DFT results

| compound | symmetry | system | theory | remark | result | observed |
|---|---|---|---|---|---|---|
| WZrS$_{4}$ | P-6m2, No. 187 | - | PBE | doubtful | density of states within about 0.2 eV of the Fermi level 0.197 states/eV per atom | - |
| WS$_{2}$ | - | two-dimensional structure, strained +1% along both in-plane axes | HSE06 | - | electron affinity 4.00 eV | - |
| AlGaIn4P6 | Cm | -3% uniaxial strain parallel to [100] | PBEsol | - | hole mass (harmonic mean over directions) 0.209 m_e; energy relative to the unstrained cell 4.596 meV/atom; uniaxial stress, positive in tension -1.955 GPa | - |
| rock-salt LiCl | Fm-3m | +0.8% uniaxial strain along [001] | PET-OMat-S (machine-learned potential) | - | volume 17.1 Å³/atom | unstrained LiCl (Fm-3m): volume 17.00 Å³/atom (diffraction) |
| NiCoRu | Cm, No. 8 | biaxially strained by +1.2% in the (100) plane | SevenNet-0 (machine-learned potential) | - | volume 12.0 Å³/atom | - |
| Al$_{3}$NiTi$_{2}$ | Pmm2, No. 25 | - | PBEsol | - | density 4.480 g/cm³; mean distance to the nearest neighbour 2.680 Å; lattice constant a 3.798 Å; lattice constant b 3.880 Å; lattice constant c 11.84 Å; mean distance from the Ni site to its 12 nearest neighbours 2.713 Å | - |
| Al$_{3}$Ga$_{5}$Se$_{8}$ | P3m1, No. 156 | (0001) in-plane biaxial strain of +3%, no out-of-plane cell relaxation | PBE+D3(BJ) | - | hole mass (harmonic mean over directions) 0.252 m_e; energy relative to the unstrained cell 14.35 meV/atom; mean in-plane stress, positive in tension 3.120 GPa | - |
| monoclinic Ga$_{2}$O$_{3}$ | - | - | SevenNet-l3i5 (machine-learned potential) | - | volume 11.0 Å³/atom | volume 10.44 Å³/atom (273 K, diffraction) |
| MoNbSe$_{3}$Te | P3m1, No. 156 | biaxially strained by +1.6% in the (0001) plane | LDA | - | density of states within about 0.2 eV of the Fermi level 0.613 states/eV per atom; energy relative to the unstrained cell 4.455 meV/atom; mean in-plane stress, positive in tension 2.694 GPa | - |
| MoWSe$_{4}$ | - | two-dimensional structure | PBEsol | - | ionization potential 5.25 eV | - |
| TaPtSe4 | P2/m | - | PBE+D3(BJ) | - | volume 21.7 Å³/atom | - |
| SnVSe$_{4}$ | - | two-dimensional structure | rev-vdW-DF2 | - | work function 5.67 eV | - |
| Fe$_{4}$Mn$_{3}$LuO$_{12}$ | Immm, No. 71 | - | r2SCAN | - | magnetic moment 0.20 μB/atom | - |
| W$_{5}$ZrN$_{6}$ | P-31m, No. 162 | -0.5% [1-100] uniaxial strain | PBE | - | lattice constant a 4.983 Å; lattice constant c 5.826 Å; density 14.45 g/cm³; mean distance to the nearest neighbour 2.194 Å; shortest distance from W to its first shell of neighbours 2.177 Å; longest distance from W to its first shell of neighbours 2.225 Å | - |
| B2PN | - | sheet, -0.8% uniaxial strain along a shortest lattice vector | PBE | doubtful: the differences between the cells may be largely numerical noise or rounding | electron effective mass 0.56 m_e | - |
| MgLi | P-6m2, No. 187 | biaxially strained by +1.5% in the (10-10) plane | MEAM (force field) | doubtful | lowest optical phonon at the zone centre (negative if imaginary) 50.07 cm⁻¹ | - |
| IrCo | R-3m, No. 166 | - | PBE | not the ground state | magnetic moment 0.73 μB/atom | - |
| ThNa$_{2}$F$_{6}$ | P-62m, No. 189 | - | HSE06 | - | calculated band gap 9.12 eV | - |
| NbBiPb$_{2}$O$_{6}$ | P4/mmm, No. 123 | P = 4 GPa | revTPSS | - | density of states within about 0.2 eV of the Fermi level 0.212 states/eV per atom | - |
| TiHfPb$_{2}$O$_{6}$ | Pmm2, No. 25 | biaxially strained by +0.8% in the (001) plane | PBE | without LO-TO splitting | highest zone-center phonon 688 cm-1 | - |
| HfPdSi | Pnma | +1.5% shear strain between [001] and [010] | PBE | - | mean distance to the nearest neighbour 2.565 Å; shortest distance from Hf to its first shell of neighbours 2.734 Å; longest distance from Hf to its first shell of neighbours 3.468 Å | - |
| rutile CoF$_{2}$ | - | - | SevenNet-l3i5 (machine-learned potential) | without LO-TO splitting | highest zone-center phonon 441 cm-1 | - |
| vacancy-ordered double perovskite TiCs$_{2}$Cl$_{6}$ | - | P = 2 GPa | PW91 | - | calculated smallest direct gap 2.234 eV | - |
| CaF2-type CoSi$_{2}$ | - | - | r2SCAN | without LO-TO splitting | highest zone-center phonon 348 cm-1 | - |
| Cd$_{2}$STe | P3m1, No. 156 | (0001) in-plane biaxial strain of +1.5%, no out-of-plane cell relaxation | SCAN | - | energy relative to the unstrained cell 3.453 meV/atom; mean in-plane stress, positive in tension 1.420 GPa | - |
| Hf2GeSiO8 | I-4 | +1% biaxial strain in the (100) plane | PBE | - | volume 10.3 Å³/atom | - |
| RuHfSi | P-62m, No. 189 | - | PBEsol | - | volume 15.3 Å³/atom | - |
| YCoPb5 | P4/mmm | - | PET-OMat-S (machine-learned potential) | - | shear modulus (Hill average) 7.79 GPa; Young's modulus (Hill average) 22.21 GPa; elastic constant C11 60.23 GPa; elastic constant C12 54.44 GPa; elastic constant C13 37.32 GPa; elastic constant C33 67.95 GPa | - |
| TiZrHf$_{2}$O$_{8}$ | P-42m, No. 111 | biaxially strained by -1.2% in the (001) plane | RPBE | - | calculated band gap 3.41 eV | - |
| fluorite-type NiSi$_{2}$ | - | biaxially strained by -1.2% in the (001) plane | GFN1-xTB (tight binding) | - | volume 15.0 Å³/atom | unstrained NiSi2 (Fm-3m): volume 13.17 Å³/atom (diffraction) |
| CrNbTa$_{2}$N$_{4}$ | P3m1, No. 156 | biaxially strained by +3.6% in the (0001) plane | PBE | doubtful | density of states within about 0.2 eV of the Fermi level 0.495 states/eV per atom; energy relative to the unstrained cell 28.09 meV/atom; mean in-plane stress, positive in tension 8.598 GPa | - |
| VTiO$_{4}$ | I-4m2, No. 119 | (001) in-plane biaxial strain of +1.5%, no out-of-plane cell relaxation | MACE-MPA-0 (machine-learned potential) | - | energy relative to the unstrained cell 6.231 meV/atom; mean in-plane stress, positive in tension 5.442 GPa | - |